Computed values

When Pb<sub>2</sub>HfTiO<sub>6</sub> (Pmm2) (biaxially strained by -1% in the (001) plane) is calculated with DFT-HSE06, the calculated band gap is 3.62 eV.
We ran PET-OMat-S (machine-learned potential) on RuPdNi<sub>2</sub>Ge<sub>4</sub> (Pm) (biaxially strained by -0.75% in the (001) plane) and found that its volume is 14.7 Å³ per atom.
We ran DFT-PBE on RuIrSi<sub>4</sub> (R-3m) (biaxially strained by +1% in the (0001) plane) and found that its volume is 15.5 Å³ per atom.
We ran DFT-PBEsol on Li<sub>2</sub>AuSb (F-43m) (in the Li<sub>2</sub>AgSb lattice) and found that its mean distance to the nearest neighbour is 2.834 Å and its mean distance from the Au site to its 8 nearest neighbours is 2.834 Å.
Measurements on Al0.5Ga1.5O3 (alloy, monoclinic beta, C2/m) find a band gap of 5.15 eV (film, XPS energy loss onset). We ran HSE06@PBE on Ga<sub>3</sub>AlO<sub>6</sub> (Cm) (uniaxially strained by +3.6% along [100]) and found that its calculated smallest direct gap is 4.369 eV.
When Mg<sub>2</sub>FeV<sub>2</sub>O<sub>8</sub> (Cmce) is calculated with PBE+U, the lattice constant a is 6.183 Å, the lattice constant b is 11.62 Å and the lattice constant c is 8.441 Å.
We ran AM05 on Mo<sub>3</sub>Sb<sub>7</sub> (Im-3m) (at 1 GPa) (remark: doubtful) and found that its density of states within about 0.4 eV of the Fermi level is 0.719 states/eV per atom.
We ran DFT-HSE06 on Sc<sub>3</sub>InN<sub>4</sub> (C2/m) and found that its calculated smallest direct gap is 2.443 eV.